Bi2OSe2 (space group P4/nmm) by G0W0@r2SCAN (with r2SCAN's spin-orbit coupling added) → calculated least direct gap by G0W0 with spin-orbit coupling 0.65 eV, calculated excess of the least direct gap over the band gap by G0W0 with spin-orbit coupling 0.00 eV
Ba3NiTa2O9 (barium nickel tantalate) (space group P-3m1) by r2SCAN+U, quasi-harmonic to first order → mean linear thermal expansion at 300 K by r2SCAN+U 9.2 10⁻⁶/K, mean linear thermal expansion from 300 to 1000 K by r2SCAN+U 10.26 10⁻⁶/K, mean Grüneisen parameter at 300 K by r2SCAN+U 1.68, thermal pressure coefficient at 300 K by r2SCAN+U 4.14 MPa/K
SrCeO3 (strontium cerium oxide) (space group R3c) by DFT-HSE06 → calculated band gap 4.2 eV
NiIrO4 (space group Cmmm) by r2SCAN+U → density 8.41 g/cm³, energy above competing phases -5 meV/atom, states at Fermi level 0.25 per eV per atom
(110)-oriented NaNi4H8 surface (space group I-4m2), without spin polarization by DFT-r2SCAN → surface energy 0.5 J/m²
PrNdSb4 (space group C2/m) by DFT (LDA) (remark: 4f levels left out) → calculated band gap 0.0 eV
LaCoSiN (space group P4/nmm) by DFT-r2SCAN → mean ε2 of the transitions between bands from 800 to 2500 nm 13.0, mean absorption of a small sphere in water from 700 to 1350 nm 10.5 μm² per μm³, mean absorption of a small sphere in water from 400 to 700 nm 19.7 μm² per μm³
Er2Ru3Si5 (space group Ibam) by DFT-r2SCAN → formation energy -0.9 eV per atom
Li2CaUF8 (space group I-4) by harmonic phonons (r2SCAN+U, with PBEsol+U's Born charges) → mean phonon frequency by r2SCAN+U 275 cm⁻¹, zero-point energy by r2SCAN+U 51.1 meV per atom, top of the phonon spectrum by r2SCAN+U 576 cm⁻¹, mean force constant of F by r2SCAN+U 95 N/m, mean frequency of F's phonons by r2SCAN+U 268.9 cm⁻¹
(102)-oriented KPtIn6 surface (space group P4/mmm) by DFT-r2SCAN → surface energy 0.6 J/m²
SrTeO4 (strontium tellurate) (space group P2_1/c) by r2SCAN+rVV10 → volume 15 Å³ per atom [experimental value: SrTeO4 (Pbcn): volume 15.40 Å³/atom (295 K, diffraction)]
PrCoBN (space group P4/nmm) by DFT-r2SCAN → resistivity at 300 K of a square wire 8 nm wide in r2SCAN, with any correction for spin-orbit coupling 67.4 μΩ cm, Drude lifetime of the electrons at 300 K in r2SCAN, with any correction for spin-orbit coupling 19.0 fs, phonon-limited resistivity at 77 K by Ziman's formula in r2SCAN, with any correction for spin-orbit coupling 3.38 μΩ cm, plasma energy in r2SCAN, with any correction for spin-orbit coupling 2.81 eV, rise of the phonon-limited resistivity with temperature at 300 K in r2SCAN, with any correction for spin-orbit coupling 0.438 % per K, ratio of the highest to the lowest resistivity by direction in r2SCAN, with any correction for spin-orbit coupling 1.06
TiFeCoAl (space group F-43m) by DFT-r2SCAN → volume 12 Å³ per atom
CsNaTe (space group P4/nmm) by strained cells' stresses (r2SCAN+rVV10) → longitudinal modulus, as AMSET was given it 27 GPa
HoZrCo4 (space group F-43m) by DFT-r2SCAN (remark: 4f moments left out) → net magnetic moment 0.6 μB per atom
(100)-oriented delta-NbNi3 surface, without spin polarization by DFT-r2SCAN → work function 4.8 eV